First-principles data

We ran PET-OMat-S (machine-learned potential) on AlB2-type zirconium diboride (P6/mmm) and found that its V/N is 10.3 Å3/atom. In the lab, it shows a volume of 10.18 Å³/atom (diffraction).
When PbTi3O7 (P21/m) (-3% uniaxial strain along [100]) is calculated with GFN1-xTB (tight binding), the V/N is 10.5 Å3/atom.